DFT results

hexagonal RbSi₃VO₉ (P6̄c2, no. 188) was studied in PBE+U, where its unit-cell parameter a equals 6.818 Å and its cell parameter along the c axis equals 9.690 Å. trigonal ScAl₃O₆ (P3̄m1, no. 164) (at 12 GPa) was studied in GGA-PBE, where its unit-cell parameter a equals 3.085 Å, its cell parameter along the c axis equals 11.47 Å, its density ρ equals 3.896 g/cm^3, its mean nearest-neighbour distance equals 1.874 Å, its minimum distance from Al to its nearest neighbors equals 1.781 Å and its first-shell Al bond distance (max.) equals 1.997 Å. Measurements on SnO2 (P42/mnm) find a = 4.72, c = 3.18 Å (powder, room-temperature XRD) and a density of 6.9 g/cm³ (tetragonal). cassiterite (tin dioxide) was studied in r2SCAN meta-GGA, where its unit-cell parameter a equals 4.766 Å, its cell parameter along the c axis equals 3.208 Å, its density ρ equals 6.869 g/cm^3 and its mean nearest-neighbour distance equals 2.062 Å. orthorhombic RuCoPtSi₆ (Imm2, no. 44) (+1% biaxial strain in the (100) plane) was studied in GGA-PBE, where its unit-cell parameter a equals 3.824 Å, its unit-cell parameter b equals 5.985 Å, its cell parameter along the c axis equals 11.63 Å, its density ρ equals 6.530 g/cm^3, its mean nearest-neighbour distance equals 2.366 Å and its minimum distance from Ru to its nearest neighbors equals 2.449 Å. Within GGA-PBEsol, hexagonal La₂Sc₂Si₃ (P6̄m2, no. 187) is found to have a unit-cell parameter a of 4.480 Å, a cell parameter along the c axis of 11.31 Å, a density ρ of 3.817 g/cm^3 and a mean nearest-neighbour distance of 2.677 Å. Within rev-vdW-DF2, ZrMoS4 (P-6m2) (+3% biaxial strain in the (0001) plane) is found to have a unit-cell parameter a of 3.456 Å, a cell parameter along the c axis of 12.09 Å, a density ρ of 4.188 g/cm^3, a mean nearest-neighbour distance of 2.523 Å, a minimum distance from Zr to its nearest neighbors of 2.559 Å and a first-shell Zr bond distance (max.) of 2.559 Å. As measured, YAl2 (Fd-3m) has a = 7.863 Å (powder XRD) and a density of 3.933 g/cm³ (X-ray density). Within r2SCAN meta-GGA, cubic Laves phase yttrium dialuminide is found to have a unit-cell parameter a of 7.850 Å, a density ρ of 3.923 g/cm^3, a mean nearest-neighbour distance of 2.935 Å, a minimum distance from Y to its nearest neighbors of 3.255 Å and a first-shell Y bond distance (max.) of 3.399 Å. B2NP (P-6m2) (at 3 GPa) was studied in PBE+D3(BJ), where its unit-cell parameter a equals 2.902 Å, its cell parameter along the c axis equals 6.575 Å, its density ρ equals 2.306 g/cm^3, its mean nearest-neighbour distance equals 1.676 Å, its minimum distance from P to its nearest neighbors equals 1.676 Å and its first-shell P bond distance (max.) equals 1.676 Å. Within GGA-PBEsol, tetragonal TiVO₄ (I4̄m2, no. 119) (-2% biaxial strain in the (110) plane) is found to have a unit-cell parameter a of 3.745 Å, a cell parameter along the c axis of 9.175 Å, a density ρ of 4.204 g/cm^3, a mean nearest-neighbour distance of 1.904 Å, a minimum distance from V to its nearest neighbors of 1.897 Å and a first-shell V bond distance (max.) of 1.913 Å. Within GGA-PBEsol, trigonal ScInN₂ (P3m1, no. 156) is found to have a unit-cell parameter a of 3.242 Å, a cell parameter along the c axis of 15.66 Å, a density ρ of 6.563 g/cm^3 and a mean nearest-neighbour distance of 2.267 Å. In the lab, unstrained SiO2 (high tridymite, P63/mmc) shows a = 5.03, c = 8.22 Å (high-temperature form). In the lab, unstrained SiO2 (α-tridymite (high-temperature form), P63/mmc) shows a density of 2.23 g/cm³. high tridymite (silica) (-1% biaxial strain in the (0001) plane) was studied in GGA-PBEsol, where its unit-cell parameter a equals 5.207 Å, its cell parameter along the c axis equals 8.648 Å, its density ρ equals 1.966 g/cm^3, its mean nearest-neighbour distance equals 1.603 Å, its minimum distance from Si to its nearest neighbors equals 1.601 Å and its first-shell Si bond distance (max.) equals 1.609 Å. Within rVV10, monoclinic WPtSe₄ (P2/m, no. 10) (at 1.5 GPa) is found to have a unit-cell parameter a of 5.516 Å, a unit-cell parameter b of 3.591 Å, a cell parameter along the c axis of 6.629 Å, a density ρ of 8.789 g/cm^3, a mean nearest-neighbour distance of 2.565 Å and a minimum distance from Se to its nearest neighbors of 2.552 Å.